Calculated properties

When CuCrP2S6 (space group No. 14) is calculated with HSE, the calculated least direct gap is 2.32 eV.

When SiAsS (space group No. 62) is calculated with HSE, the calculated least direct gap is 1.68 eV.

We ran HSE06+D3 on YIrSe3 (space group No. 62) and found that its calculated least direct gap is 1.25 eV, its calculated band gap with spin-orbit coupling is 1.22 eV, its density is 8.69 g/cm³ and its energy above competing phases is 18 meV/atom.

When Zn5BeSe4Br4 (space group No. 16) is calculated with HSE, the calculated least direct gap is 2.87 eV, the density is 4.15 g/cm³ and the energy above competing phases is 5 meV/atom.

When HgCdS4 (space group No. 14) is calculated with HSE, the calculated least direct gap is 1.60 eV.

When MgHg3Te4 (space group No. 215) is calculated with HSE, the calculated least direct gap is 0.77 eV.

When Mn2InO5 (space group No. 55) is calculated with r²SCAN+U, the calculated least direct gap is 1.44 eV and the calculated band gap with spin-orbit coupling is 1.44 eV.

We ran HSE on Zn2SiS2 (space group No. 44) and found that its calculated least direct gap is 2.51 eV, its density is 3.68 g/cm³ and its energy above competing phases is 129 meV/atom.

When chalcopyrite CuAlS2 (space group No. 122) is calculated with HSE, the calculated least direct gap is 3.16 eV. As measured, it has a band gap of 3.46 eV (chalcopyrite).

We ran HSE on Ga4As3P (space group No. 215) and found that its calculated least direct gap is 1.67 eV. In the lab, Ga4As3P (alloy, F-43m) shows a band gap of 1.72 eV (film, photoluminescence).

We ran HSE on Ti3Ru2O11 (space group No. 15) and found that its calculated least direct gap is 1.62 eV.

We ran HSE on TlPdSe2 (space group No. 166) and found that its calculated least direct gap is 1.14 eV, its density is 6.55 g/cm³ and its energy above competing phases is 75 meV/atom.